| Formula | Space group | Case | Theory | Remark | Result | observed |
|---|---|---|---|---|---|---|
| F$_5$Fr$_2$Pt | P4/mmm, #123 | - | r²SCAN | - | V/N 23.4 Å^3/atom | - |
| Ga$_3$Rh$_4$Sc | Pmmm, #47 | - | WC | doubtful: it includes the strain energy of another functional's geometry | ΔH$_f$ -0.81 eV/atom | - |
| Fe$_6$IrPtTi$_8$ | I4/mmm, #139 | -1% biaxial strain in the (110) plane | HSE | - | calculated energy gap 0.00 eV | - |
| AuCoInSb | P$\bar{1}$, #2 | - | PET-OMat-S (machine-learned potential) | - | V/N 20.3 Å^3/atom | - |
| AuPd$_2$Te$_6$ | P$\bar{3}$1m, #162 | - | PET-OMat-S (machine-learned potential) | - | V/N 25.7 Å^3/atom | - |
| Fe$_7$Ni | P2/m, #10 | - | MACE-MPA-0 (machine-learned potential) | - | V/N 11.8 Å^3/atom | - |
| Ge$_2$LuMnRu | I$\bar{4}$m2, #119 | - | MACE-MPA-0 (machine-learned potential) | - | ΔH$_f$ -0.56 eV/atom | - |
| Cu$_7$Pb | I4/mmm, #139 | on the lattice of Fe7Pb | EAM (force field) | doubtful: a control may not isolate what it is meant to, or may not be quite as described | C$_{44}$ 24.50 GPa | - |
| NpGa3 | P4/mmm | - | PBEsol+SOC | not the ground state | DOS near E$_F$ (about ±0.4 eV) 1.462 states/eV per atom; maximum site-projected spin moment 3.018 μ_B; maximum absolute m$_{orb}$ over all atomic sites 2.964 μ_B | NpGa3 (Pm-3m): ordered moment 1.5 μB (for Np, Mössbauer spectroscopy) |
| SiSe2 | P21/c | -3% uniaxial strain along [010], other dimensions held | r²SCAN | - | elastic strain energy 2.878 meV per atom; axial stress under uniaxial loading (tensile positive) -1.142 GPa | - |
| C$_6$F$_8$O$_4$ | P$\bar{1}$, #2 | at 4.5 GPa | vdW-DF3-opt2 | - | V/N 9.8 Å^3/atom | - |
| Al$_8$AsN$_2$P$_3$Sb$_2$ | C2, #5 | on the lattice of Ga8N2AsP3Sb2 | HSE | - | calculated energy gap 1.47 eV | - |